Calculated properties

According to r2SCAN meta-GGA, monoclinic K6Si2O7 (No. 14) has an a-axis lattice constant of 6.436 Å, a cell parameter along the b axis of 8.871 Å, a cell length c of 10.85 Å and an interaxial angle β in the conventional cell of 124.9 deg.
According to GLLB-SC, monoclinic SnSSe (No. 6) has an electron band mass of 0.59 m₀.
At the HSE06@PBE level, a neutral sulfur vacancy defect (site 4 of 4) in orthorhombic W3MoS8 (No. 25) (cell size N_atoms = 24) shows a theoretical largest spacing between adjacent energy levels near the Fermi level of 0.745 eV and a theoretical E_gap (HOMO-LUMO) of 0.745 eV. In experiments on Mo0.25W0.75S2 (alloy, P63/mmc), the optical gap is 1.9 eV (1 layer, reflectance contrast at room temperature).
At the DFT (PBEsol) level, rhombohedral sodium niobate (No. 161) shows a mass density of 4.566 g/cc, a mean nearest-neighbour (NN) spacing of 1.998 Å, an a-axis lattice constant of 5.489 Å, a cell length c of 13.70 Å and a mean Na–neighbor distance (6 nearest neighbors) of 2.479 Å. In the lab, it shows a = 5.481, c = 13.685 Å (12 K, neutron powder diffraction). In the lab, NaNbO3 (orthorhombic, Pbcm) shows a density of 4.55 g/cm³.
According to DFT (PBEsol), cubic YPtGe (No. 216) has a DOS within ~0.4 eV of EF of 0.942 states/eV per atom, an elastic stiffness coefficient c11 of 160.2 GPa, an elastic stiffness coefficient c12 of 82.33 GPa and an elastic stiffness coefficient c44 of -10.08 GPa.
At the DFT-LDA level, tetragonal BaFe2PAs (No. 107) (remark: doubtful: it includes the strain energy of another functional's geometry) shows an E_form of -0.84 eV per atom.
According to DFT (PBEsol), substitutional selenium on the phosphorus site in rhombohedral Al4PAs3 (No. 160) (1 out of 4) (remark: doubtful) has a M_tot per cell of 0.259 Bohr magnetons and a maximum site-projected spin moment of 0.009 Bohr magnetons.
According to vdW-DF-cx, the (100) surface of Mg4ZnS5 (C2/m) (5.3 Å film) has a theoretical electronic band gap of 1.60 eV.
According to vdW-DF, Li8Ge2SO7 (Pm) has a volume of 11.6 Å^3/atom.
According to DFT (PBE), substitutional lithium on the germanium site (3-fold site) in a sheet of Ge2PBr (Li doping level: 6.25%) has a theoretical largest spacing between adjacent energy levels near the Fermi level of 0.935 eV and a theoretical E_gap (HOMO-LUMO) of 0.000 eV.
According to HSE06@PBE, the sphalerite zinc telluride (110) surface (19.3 Å thick) has a theoretical electronic band gap of 2.45 eV. Experimentally, bulk ZnTe (F-43m) has a band gap of 2.26 eV (298 K).
At the rev-vdW-DF2 level, 2H-tungsten ditelluride shows an a-axis lattice constant of 3.550 Å, a cell length c of 14.12 Å, a mass density of 9.462 g/cc, a mean nearest-neighbour (NN) spacing of 2.743 Å and a mean Te–neighbor distance (3 nearest neighbors) of 2.743 Å. Experimentally, WTe2 (Pmn21) has a density of 9.4 g/cm³.
At the DFT (PBE) level, a neutral lanthanum vacancy defect in rhombohedral LaAlH6 (No. 166) (cell size N_atoms = 64) (remark: doubtful: the moment doesn't fit the electron count, so bands are partly filled on this k-mesh) shows a M_tot per cell of 1.516 Bohr magnetons and a maximum site-projected spin moment of 0.038 Bohr magnetons.
At the DFT (PBE) level, the (11-20) surface of Li3As (P6/mmm) (6.8 Å film) shows an ionization energy of 3.94 eV.
At the r²SCAN+D3(BJ)-ATM level, the trigonal ScInN2 (11-20) surface (No. 156) (5.3 Å thick) shows a surface energy σ of 1.80 J m⁻².
According to DFT-LDA, orthorhombic V2SnMoO8 (No. 71) has a DOS within ~0.4 eV of EF of 0.593 states/eV per atom, a spin polarisation near the Fermi level of 50.50 %, a maximum site-projected spin moment of 1.146 Bohr magnetons and a ΔH_mix relative to V3MoO8 (Immm) and Sn3MoO8 (Immm) of 62.82 meV/atom.
According to DFT-LDA, the rhombohedral PdAu (11-20) surface (No. 166) (8.4 Å thick) has a surface energy σ of 1.86 J m⁻².
At the PET-OMAD-S (machine-learned potential) level, monoclinic In3Ga2As5 (No. 8) shows a volume of 25.9 Å^3/atom.
According to DFT-LDA, the trigonal SnGe3 (11-20) surface (No. 156) (H-terminated 8.4 Å slab) has a theoretical Eg (direct) of 1.251 eV.
According to DFT (PBEsol), substitutional antimony on the silicon site in orthorhombic Ge7Si (No. 38) (1 out of 4) has a theoretical E_gap (HOMO-LUMO) of 0.000 eV.
According to DFT (PBE), the hexagonal zirconium nitride (10-10) surface (No. 194) (11.1 Å thick) has a mean nearest-neighbour (NN) spacing of 2.253 Å, a separation of the film's two opposite outermost atomic planes of 9.683 Å and a closest atom–atom distance of 2.207 Å.
According to PBEsol+U+D3, the rhombohedral AgCu3O2 (0001) surface (No. 166) (6.1 Å thick) has an electron affinity of 4.58 eV.
At the DFT (PBE) level, a neutral silicon-on-phosphorus antisite in chalcopyrite magnesium silicon phosphide (cell size N_atoms = 32) shows an average outward breathing displacement of the defect's nearest neighbours of 0.077 Å and a maximum displacement of a host atom from its unrelaxed position of 0.136 Å.
According to r2SCAN meta-GGA, tetragonal MnZnS2 (No. 123) has a DOS within ~0.2 eV of EF of 0.192 states/eV per atom, an average Fermi velocity of 6.177 10⁵ m/s, a spin polarisation near the Fermi level of 27.65 % and a maximum site-projected spin moment of 4.143 Bohr magnetons.
According to DFT (PBE), a neutral N-on-C antisite in Ti3CN2 (P-3m1) (24-atom cell, from the pure elements) has a defect formation energy of -1.63 eV.
At the DFT (PBE) level, a sheet of gallium(II) sulfide shows an ionization energy of 6.10 eV.
According to DFT-LDA, a sheet of Bi2Te3 (R-3m) (1 layer) has a cleaving energy of 0.39 J m⁻².
At the r2SCAN meta-GGA level, a (0001) slab of heazlewoodite (nickel subsulfide) (7.0 Å thick) shows a DOS within ~0.2 eV of EF of 0.980 states/eV per atom.
At the r²SCAN+D3(BJ) level, a sheet of MoTe2 (P21/m) (2 layers) shows a mean nearest-neighbour (NN) spacing of 2.733 Å, an out-of-plane distance between the outermost atoms of 11.20 Å and an average spacing between adjacent layers of 7.102 Å.
At the DFT (PBE) level, the (010) surface of orthorhombic PtSi (Pnma) (9.1 Å film) shows a work function Φ of 4.97 eV. In experiments on PtSi (Pnma), the work function is 5.4 eV (300 K).
According to DFT (PBEsol), As substituting for C (next to 4 Sn) in Sn2Si3C4Ge (Cm) (1 in 12) has an a-axis lattice constant of 5.976 Å, a cell parameter along the b axis of 3.448 Å, a cell length c of 14.70 Å, an average of the 4 shortest interatomic distances from the doping site of 2.498 Å and a lattice volume change on a per-atom basis of 4.548 %.
According to r2SCAN meta-GGA, Ta substituting for Hf in HfZrC (Pmn21) (1 in 8) has an a-axis lattice constant of 3.368 Å, a cell parameter along the b axis of 5.443 Å, a cell length c of 5.432 Å, an average of the 3 shortest interatomic distances from the doping site of 2.199 Å and a lattice volume change on a per-atom basis of -1.108 %.